Q: What does r2SCAN+rVV10 give for Cd$_5$SeTe$_4$ [R3m] (ε$_{biax}$ = -0.8% in the (0001) plane)?
A: The computed bandgap energy is 0.83 eV.
As measured, unstrained Cd5SeTe4 (alloy, F-43m) has a band gap of 1.43 eV (photoluminescence).

Task: estimate the HSE06@PBE result for BeBrCl [Ima2] (uniaxial strain ∥ [001]: +2%, transverse dimensions constant).
Answer: computed bandgap energy 7.00 eV

Task: estimate the HSE06@PBE result for SrAl$_2$ZrO$_6$ [Imm2] (ε$_{biax}$ = -0.8% in the (001) plane).
Answer: computed bandgap energy 5.45 eV

Q: What does PBE give for GeInSbSe$_4$ [I-4m2]?
A: The computed bandgap energy is 0.00 eV.

Task: estimate the r2SCAN result for NaBiTi$_2$O$_6$ [P4mm] (remark: doubtful: it relaxed to a cell whose proportions differ from the given one's by over 8%).
Answer: computed bandgap energy 2.87 eV
Measurements on Na0.5Bi0.5TiO3 (alloy, R3c) find an optical gap of 3.03 eV (ceramic, direct-gap Tauc plot, UV-visible Tauc plot).

Q: What does PBE0@PBE give for WMoO$_6$ [P2$_1$/m]?
A: The computed bandgap energy is 3.28 eV.

Q: What does PBEsol give for Mg$_3$SeTe$_2$ [P3m1]?
A: The computed bandgap energy is 1.80 eV.

Task: estimate the HSE06@PBE result for In2GaAl2P5 [Cm].
Answer: computed bandgap energy 2.24 eV

Task: estimate the r2SCAN result for PtCdSeTe [P4/mmm].
Answer: computed bandgap energy 0.00 eV

Task: estimate the PBEsol result for WMo$_5$C$_6$ [Amm2] (uniaxial [001] strain of -1%).
Answer: computed bandgap energy 0.00 eV

Task: estimate the PBE result for TiV$_2$W$_3$N$_6$ [Imm2] (uniaxial [001] strain of +1.5%).
Answer: computed bandgap energy 0.00 eV

Task: estimate the PBE0@PBE result for MgSiO$_3$ [R32].
Answer: computed bandgap energy 7.84 eV
Experiment gives MgSiO3 (enstatite, Pbca) a band gap of 8.8 eV (300 K, normal-incidence specular reflectance).

Task: estimate the LAK result for ZrHf$_3$O$_8$ [Immm] (at the lattice parameters of ZrTi$_3$O$_8$).
Answer: computed bandgap energy 4.82 eV

Q: What does HSE06@PBE give for MgAg2SiS4 [I-4]?
A: The computed bandgap energy is 2.96 eV.

Q: What does r2SCAN give for TaNb$_3$N$_4$ [Pm] (uniaxial strain ∥ [010]: +1%, transverse dimensions constant)?
A: The computed bandgap energy is 0.00 eV.

Q: What does HSE06 give for CuAu-ordered AlGaAs$_2$ (uniaxial [100] strain of -0.5%)?
A: The computed bandgap energy is 1.91 eV.

Task: estimate the PBE0 result for zinc-blende InP [F-43m].
Answer: computed bandgap energy 2.01 eV
In the lab, it shows a band gap of 1.34 eV (zincblende, 300 K, direct).

Q: What does B3PW91 give for LiCuBr$_2$ [P-4m2] (ε$_{biax}$ = +0.75% in the (001) plane)?
A: The computed bandgap energy is 2.99 eV.

Q: What does optB88-vdW give for TaPtS$_4$ [P2/m] (P = 6 GPa)?
A: The computed bandgap energy is 0.00 eV.

Task: estimate the r2SCAN result for an isolated sheet of SnBi$_2$Te$_4$.
Answer: computed bandgap energy 1.01 eV

Task: estimate the PBEsol result for Na$_6$AsPS$_4$Se$_4$ [P1] (ε$_{biax}$ = +1% in the (001) plane).
Answer: computed bandgap energy 1.01 eV

Task: estimate the AM05 result for Co4GeSi3 [R3].
Answer: computed bandgap energy 0.00 eV

Task: estimate the SCAN result for calcite-type VBO$_3$ (+1% biaxial (0001) strain at constant perpendicular cell length).
Answer: computed bandgap energy 0.62 eV

Task: estimate the PBE result for Hf$_3$Ru$_3$BiAs$_2$ [P3] (ε$_{biax}$ = +3% in the (0001) plane).
Answer: computed bandgap energy 0.00 eV